First-principles data

1. IIn3O4 [P4/mmm]: MACE-MPA-0 (machine-learned potential) (remark: without LO-TO splitting) maximum zone-center phonon frequency (no LO-TO splitting) 570 1/cm
2. ordered Sn0.5Ge0.5S [Pm]: rVV10 (remark: without LO-TO splitting) maximum zone-center phonon frequency (no LO-TO splitting) 258 1/cm
3. K2O2Pd [Immm]: PBEsol (remark: without LO-TO splitting) maximum zone-center phonon frequency (no LO-TO splitting) 516 1/cm
4. F6NiRh [R-3], (0001) in-plane biaxial strain of +1.2%: PBEsol (remark: without LO-TO splitting) maximum zone-center phonon frequency (no LO-TO splitting) 558 1/cm
5. ordered CdS0.75Te0.25 [Cm], ε_[100] = -1%, uniaxial: PBEsol (remark: without LO-TO splitting) maximum zone-center phonon frequency (no LO-TO splitting) 279 1/cm
6. AlGa2Ir3 [P4/mmm], +1.5% (001) biaxial strain, out-of-plane dimension fixed: HSE06 (remark: without LO-TO splitting) maximum zone-center phonon frequency (no LO-TO splitting) 371 1/cm
7. ordered Mg0.5Cd0.5SiAs2 [I-4]: PBEsol (remark: without LO-TO splitting) maximum zone-center phonon frequency (no LO-TO splitting) 386 1/cm
8. PbSn2Ta9 [C2/m]: r2SCAN (remark: without LO-TO splitting) maximum zone-center phonon frequency (no LO-TO splitting) 211 1/cm
9. Al5As3N2 [R3m], lattice fixed to that of Al5N2P3: r2SCAN (remark: without LO-TO splitting) maximum zone-center phonon frequency (no LO-TO splitting) 755 1/cm
10. Mg3NTl [Pm-3m]: r2SCAN (remark: without LO-TO splitting) maximum zone-center phonon frequency (no LO-TO splitting) 439 1/cm
11. C2Co4CuFeSc2 [I4/mmm], P = 4 GPa: SevenNet-l3i5 (machine-learned potential) (remark: without LO-TO splitting) maximum zone-center phonon frequency (no LO-TO splitting) 623 1/cm
12. Au4W [R-3m]: EAM (force field) (remark: without LO-TO splitting) maximum zone-center phonon frequency (no LO-TO splitting) 135 1/cm
13. AsB3PSb [Cm]: PET-OMat-S (machine-learned potential) (remark: without LO-TO splitting) maximum zone-center phonon frequency (no LO-TO splitting) 751 1/cm
14. ordered GeS0.25Se0.75 [R-3m]: r2SCAN (remark: without LO-TO splitting) maximum zone-center phonon frequency (no LO-TO splitting) 226 1/cm
15. CsBaBr3 [Pnma], on the lattice of CsPbBr3: HSE06 (remark: without LO-TO splitting) maximum zone-center phonon frequency (no LO-TO splitting) 159 1/cm
16. Br6CaInMgNa [R3]: MACE-MPA-0 (machine-learned potential) (remark: without LO-TO splitting) maximum zone-center phonon frequency (no LO-TO splitting) 202 1/cm
17. Al2TeSe4 [I4/m]: r2SCAN (remark: without LO-TO splitting) maximum zone-center phonon frequency (no LO-TO splitting) 419 1/cm
18. Tl2HgSiSe4 [I-42m], -1.5% biaxial strain in the (100) plane: PBEsol (remark: without LO-TO splitting) maximum zone-center phonon frequency (no LO-TO splitting) 385 1/cm
19. MoZn5 [Cmmm]: PBEsol (remark: without LO-TO splitting) maximum zone-center phonon frequency (no LO-TO splitting) 239 1/cm
20. AlPtTa [F-43m]: PBEsol (remark: without LO-TO splitting) maximum zone-center phonon frequency (no LO-TO splitting) 292 1/cm
21. CaCdCl2O2Pb [Cm]: PBEsol (remark: without LO-TO splitting) maximum zone-center phonon frequency (no LO-TO splitting) 513 1/cm
22. PtS6SnTi [P3m1]: rVV10 (remark: without LO-TO splitting) maximum zone-center phonon frequency (no LO-TO splitting) 349 1/cm
23. LaNbS4 [P2/c]: PBEsol (remark: without LO-TO splitting) maximum zone-center phonon frequency (no LO-TO splitting) 416 1/cm
24. NiSn2 [Fm-3m]: LDA (remark: without LO-TO splitting) maximum zone-center phonon frequency (no LO-TO splitting) 171 1/cm
25. Ti3W [Cmmm]: PET-MAD-S 1.6 (machine-learned potential) (remark: without LO-TO splitting) maximum zone-center phonon frequency (no LO-TO splitting) 207 1/cm
26. HfN2W [P-6m2]: PET-OMAD-S (machine-learned potential) (remark: without LO-TO splitting) maximum zone-center phonon frequency (no LO-TO splitting) 588 1/cm
27. ordered Ge0.8Sn0.2S0.2Se0.8 [R3m]: r2SCAN (remark: doubtful: it relaxed to a cell whose proportions differ from the given one's by over 8%; without LO-TO splitting) maximum zone-center phonon frequency (no LO-TO splitting) 258 1/cm
28. Au2MgSnSr [I-4m2]: SevenNet-0 (machine-learned potential) (remark: without LO-TO splitting) maximum zone-center phonon frequency (no LO-TO splitting) 187 1/cm
29. Ag2GaBO4 [I-4], +1.5% biaxial strain in the (001) plane: MACE-MPA-0+D3(BJ) (machine-learned potential) (remark: without LO-TO splitting) maximum zone-center phonon frequency (no LO-TO splitting) 832 1/cm
30. magnesium orthogermanate [Imma]: r2SCAN (remark: without LO-TO splitting) maximum zone-center phonon frequency (no LO-TO splitting) 800 1/cm [expt.: Mg2GeO4 (Fd-3m): highest zone-centre phonon 777 cm⁻¹ (powder, Raman)]
31. Ge2Ni2PdW [P4mm]: HSE06 (remark: without LO-TO splitting) maximum zone-center phonon frequency (no LO-TO splitting) 294 1/cm
32. yttrium orthoniobate [P21/c]: SevenNet-0 (machine-learned potential) (remark: without LO-TO splitting) maximum zone-center phonon frequency (no LO-TO splitting) 756 1/cm [expt.: YNbO4 (M fergusonite (monoclinic), C2/c): highest zone-centre phonon 832 cm⁻¹ (Raman-active modes only, Raman spectroscopy)]